crystal & symmetry & system & method & remark & result & experiment \\
\hline
CdPSeTe2 & No. 12 & - & HSE06+D3 & - & computed electronic band gap 1.63 eV & - \\
K2SeI4 & No. 139 & [001], [110] shear strain component = +3.38% & PET-MAD-S 1.6+D3(BJ) (machine-learned potential) & - & elastic strain energy 0.730 meV atom⁻¹; τ_shear 0.179 GPa & - \\
Rb2CaMgF6 & Fm-3m & - & r2SCAN meta-GGA & - & effective mass of electrons 0.49 m₀ & - \\
GeSi11C2 & No. 160 & under uniaxial strain of -0.8% in the [0001] direction & HSE06 hybrid DFT & - & DOS within ~0.4 eV of E_F 0.034 states/eV per atom; elastic strain energy 0.860 meV atom⁻¹; uniaxial normal stress (compression negative) -1.987 GPa & - \\
Ge5C3 & No. 160 & - & MACE-MPA-0 (machine-learned potential) & - & average volume per atom 15.9 A^3/atom & - \\
Si3C & No. 31 & (100) biaxial strain, ε = -1% & AM05 & - & DOS within ~0.2 eV of E_F 0.096 states/eV per atom; elastic strain energy 2.655 meV atom⁻¹; average in-plane stress (σ_xx + σ_yy)/2 (tensile > 0) -3.059 GPa & - \\
CrV3Zr2 & No. 166 & - & SCAN+rVV10 & - & E_f 0.05 eV per atom & - \\
Rb2KTcO4 & I-4 & - & MACE-MPA-0 (machine-learned potential) & - & G_H 7.93 GPa; VRH Young's modulus 21.59 GPa; single-crystal elastic constant C11 60.58 GPa; single-crystal elastic constant C12 19.21 GPa; single-crystal elastic constant C13 20.30 GPa; single-crystal elastic constant C33 22.70 GPa & - \\
GeSn4C & No. 8 & - & HSE06 hybrid DFT & - & DOS within ~0.2 eV of E_F 0.099 states/eV per atom & - \\
CuKCl2 & No. 166 & (0001) biaxial strain, ε = -1% & B1WC & - & computed electronic band gap 4.76 eV & - \\
LaFBr2 & P63/mmc & - & HSE06+D3 & - & crystallographic density D_x 4.821 g/cc; average nearest-neighbour interatomic distance 2.773 angstrom; a 4.205 angstrom; lattice parameter c 14.29 angstrom; mean distance d_avg of the 6 nearest atoms from the Br site 3.118 angstrom & - \\
CuAl2 & No. 15 & - & PET-OMAD-S (machine-learned potential) & - & average volume per atom 14.2 A^3/atom & CuAl2 (I4/mcm): volume = 14.96 Å³/atom (diffraction) \\
InIrNbLi & No. 216 & - & PET-MAD-S 1.6+D3(BJ) (machine-learned potential) & without LO-TO splitting & highest optical phonon frequency at Γ 378 cm^-1 & - \\
VW3CN & No. 44 & (010) biaxial strain, ε = +1.5% & r2SCAN meta-GGA & - & average volume per atom 12.0 A^3/atom & - \\
Hg5Zn2Se7 & I-4m2 & - & Stillinger-Weber (force field) & - & G_H 20.45 GPa; VRH Young's modulus 54.62 GPa; single-crystal elastic constant C11 89.28 GPa; single-crystal elastic constant C12 34.94 GPa; single-crystal elastic constant C13 43.42 GPa; single-crystal elastic constant C33 75.64 GPa & - \\
TiMnCoSn & F-43m & +3% biaxial strain in the (001) plane & HISS & - & elastic strain energy 30.79 meV atom⁻¹; average in-plane stress (σ_xx + σ_yy)/2 (tensile > 0) 11.77 GPa & - \\
ZrCaO3 & No. 148 & - & DFT (PBEsol) & - & single-crystal elastic constant C33 172.0 GPa; single-crystal elastic constant C44 55.91 GPa; VRH Poisson's ratio 0.306; longitudinal wave velocity of the polycrystalline aggregate 6.987 km/s; transverse acoustic velocity v_T in polycrystalline form 3.695 km/s; Debye temperature (elastic) 517.1 K & - \\
Sn3Pb3SeS5 & No. 8 & (100) biaxial strain, ε = -1.5% & r2SCAN meta-GGA & without LO-TO splitting & highest optical phonon frequency at Γ 238 cm^-1 & - \\
N3Cl & No. 36 & under 8 GPa pressure & HSE06+D3 & - & average volume per atom 12.9 A^3/atom & - \\
LiSb3O4Cl2 & Amm2 & - & DFT (PBEsol) & - & E_f -1.43 eV per atom & - \\
ScAgTe2 & No. 115 & - & DFT (PBEsol) & - & average volume per atom 32.7 A^3/atom & - \\
Ta4CN3 & Pmm2 & - & DFT (PBEsol) & without LO-TO splitting & highest optical phonon frequency at Γ 675 cm^-1 & - \\
Ti3C2As & P63/mmc & - & DFT (PBEsol) & without LO-TO splitting & highest optical phonon frequency at Γ 650 cm^-1 & - \\
WMoTa10 & No. 12 & (001) biaxial strain, ε = -0.75% & HSE06 hybrid DFT & - & average volume per atom 17.5 A^3/atom & - \\